MgYAuAg, film, in (110) orientation,, thickness ≈ 7 Å, Hg substituted for the outermost Ag
functional: TM
computed energy band gap: 0.00 eV

Ag5Al6 (No. 12)
functional: MS0
computed energy band gap: 0.00 eV

AuNbS3 (No. 11)
functional: TASK
computed energy band gap: 0.38 eV

Ti2Se3 (No. 167), (10-11) slab, 10.3 Å thick
functional: DFT-r2SCAN
remark: doubtful: the gap is so narrow that the bands may be crossed or inverted
computed energy band gap: 0.05 eV

Sr3RuC4 (No. 12), (010) slab, 7.5 Å thick
functional: r2SCAN+SOC
computed energy band gap: 0.00 eV

Al5Se8 (F-43m), (001) surface, 15.6 Å film
functional: DFT-PBEsol
computed energy band gap: 0.00 eV

WRu12 (No. 204), (001) slab, 7.1 Å thick
functional: DFT-HSE06
computed energy band gap: 0.00 eV

Mg4Rh5Zn (P4/mmm), (110) surface, 6.5 Å film
functional: rev-vdW-DF2
computed energy band gap: 0.00 eV

La2NiGa6 (No. 225), (110) slab, 6.2 Å thick
functional: DFT-HSE06
computed energy band gap: 0.00 eV

Pt2Cu13 (No. 2), (010) slab, 10.7 Å thick
functional: DFT-r2SCAN
computed energy band gap: 0.00 eV

Pd6NiAl2 (No. 69), (001) slab, 12.0 Å thick
functional: DFT-PBEsol
computed energy band gap: 0.00 eV

Cs2Rb4Au6SbAs3 (No. 6)
functional: DFT (LDA)
computed energy band gap: 1.12 eV

InGeS3 (P-31m)
functional: HSE06+D3
computed energy band gap: 2.12 eV

TaPtS2Se2 (Cm)
functional: HSE06+D3(BJ)
computed energy band gap: 0.00 eV

TeAsCl (No. 156), isolated sheet, 2L
functional: HISS
computed energy band gap: 0.81 eV

AsO (P-1)
functional: optB88-vdW
computed energy band gap: 0.00 eV

Li3Si (No. 71)
functional: optPBE-vdW
computed energy band gap: 0.00 eV

CdZn2S2Se (No. 160)
functional: DFT-HSE06
computed energy band gap: 1.75 eV

AuInTe2 (No. 121), (001) slab, 13.8 Å thick
functional: DFT-HSE06
computed energy band gap: 2.05 eV

scandium niobate (ScNbO4) (No. 65)
functional: B1WC
computed energy band gap: 3.52 eV
lab value: ScNbO4 (monoclinic wolframite-type, P2/c): band gap = 4.8 eV (powder, UV-vis diffuse reflectance)

Ta2VO6 (No. 162), (11-20) slab, 10.3 Å thick
functional: DFT-HSE06
computed energy band gap: 1.49 eV

CaY3 (P-6m2), (11-20) surface, 5.4 Å film
functional: DFT-HSE06
computed energy band gap: 0.00 eV

AgCu (No. 65), (001) slab, 4.1 Å thick
functional: DFT-r2SCAN
computed energy band gap: 0.00 eV

YSeF (P4/nmm), (100) surface, 11.5 Å film
functional: r2SCAN+D3(BJ)-ATM
computed energy band gap: 1.95 eV

orthorhombic potassium cyanide (No. 59), (001) slab, 10.5 Å thick
functional: DFT-HSE06
computed energy band gap: 6.42 eV

La3InSn3 (No. 12), (100) slab, 11.4 Å thick
functional: DFT-HSE06
computed energy band gap: 0.00 eV

HfNi2Te3 (No. 12), (110) slab, 11.2 Å thick
functional: DFT-HSE06
computed energy band gap: 0.00 eV

PdCrO4 (I41md)
functional: DFT (LDA)
computed energy band gap: 0.00 eV

SrHOBr (No. 12), (010) slab, 6.4 Å thick
functional: DFT-HSE06
computed energy band gap: 5.25 eV

Fe2CoPd3 (P4/mmm), (110) surface, 7.5 Å film
functional: DFT-HSE06
computed energy band gap: 0.00 eV

CrSeI (No. 59), isolated sheet, 2L
functional: DFT-HSE06
computed energy band gap: 0.99 eV

MgMo4Ir5 (No. 123), (110) slab, 5.9 Å thick
functional: DFT-HSE06
computed energy band gap: 0.00 eV